Calculated properties

As measured, unstrained GeS (Pnma) has a smallest direct gap of 1.7 eV (single crystal, 20 K, photoreflectance). rhombohedral GeS (No. 160) (+2% uniaxial deformation along [0001]) was studied in PBEsol0 (remark: doubtful: the step to a band edge, which was taken from another method's bands, may not hold here), where its calculated smallest direct gap equals 0.924 eV.
Experimentally, Mg2SiO4 (Pnma) has a volume of 10.34 Å³/atom (diffraction). Mg2SiO4 (P-3m1) was studied in MACE-MPA-0 (machine-learned potential), where its volume equals 10.8 Å³/atom.
Within PW91, MgY2NiAg (Cmmm) (remark: doubtful) is found to have a density of states within about 0.2 eV of the Fermi level of 0.689 states/eV per atom.
tetragonal Tl2SbBi (No. 123) (+2% [001] uniaxial strain, lateral dimensions fixed) was studied in DFT (PBEsol), where its density of states within about 0.2 eV of the Fermi level equals 0.521 states/eV per atom, its mean Fermi velocity equals 6.428 10⁵ m/s, its energy relative to the unstrained cell equals 2.110 meV/atom and its uniaxial stress, positive in tension equals 0.978 GPa.
Within DFT-LDA, cubic MgMn2Se4 (No. 227) (spin polarization neglected) is found to have a lattice constant a of 10.21 Å, a density of 5.622 g/cm³ and a mean distance to the nearest neighbour of 2.414 Å.
trigonal Cd2SbBr (No. 156) was studied in PET-OMat-S (machine-learned potential), where its volume equals 37.3 Å³/atom.
Within DFT (PBEsol), hexagonal AgBaBi (No. 187) is found to have a density of 7.691 g/cm³, a mean distance to the nearest neighbour of 3.105 Å, a lattice constant a of 4.873 Å, a lattice constant c of 4.768 Å and a mean distance from the Ag site to its 3 nearest neighbours of 2.813 Å.
Within revPBE+D3(BJ), Li2CaMgP2O8 (P-3) (remark: doubtful: it includes the strain energy of another functional's geometry) is found to have an energy of formation of -2.57 eV/atom.
As measured, PdFe (CuAu type, P4/mmm) has an ordered moment of 2.9 μB (for Fe, ordered state). rhombohedral PdFe (No. 166) was studied in DFT (PBE) (remark: not the ground state), where its density of states within about 0.4 eV of the Fermi level equals 1.148 states/eV per atom and its largest spin moment on one atom equals 2.530 μB.
cubic CoPb2TeO6 (+3% biaxial strain parallel to (001), zero out-of-plane strain) was studied in PET-OMat-S (machine-learned potential) (remark: not the ground state), where its energy relative to the unstrained cell equals 18.54 meV/atom and its mean in-plane stress, positive in tension equals 6.757 GPa.
Janus SnSSe (No. 156) (+3.6% [11-20] uniaxial strain, lateral dimensions fixed) was studied in GW (G₀W₀@PBE), where its calculated smallest direct gap equals 1.425 eV.
When unstrained Ge (4-layer polytype, P63/mmc) is measured, the highest zone-centre phonon is 299 cm⁻¹ (powder, Raman). hexagonal-diamond Ge (-2.4% isotropic strain within the (10-10) plane) was studied in SCAN (remark: doubtful: the k-mesh, or the interpolation on it, may be too coarse; without LO-TO splitting), where its top optical phonon equals 314 cm-1.
As measured, Sn (I41/amd) has a bulk modulus of 58.2 GPa (cast). beta-Sn was studied in MACE-MPA-0 (machine-learned potential), where its bulk modulus equals 46 GPa.
Within optB88-vdW, monoclinic ordered Ge0.5Si2.5N4 (No. 6) is found to have an energy of formation of -1.05 eV/atom.
Within DFT (PBEsol), rhombohedral Mn2OSe (No. 166) (under 5 GPa pressure) is found to have a density of states within about 0.2 eV of the Fermi level of 0.460 states/eV per atom, a mean Fermi velocity of 3.457 10⁵ m/s, a spin polarisation near the Fermi level of -13.09 % and a largest spin moment on one atom of 3.396 μB.
cubic Ag8S (No. 216) was studied in MACE-MPA-0 (machine-learned potential), where its volume equals 21.1 Å³/atom.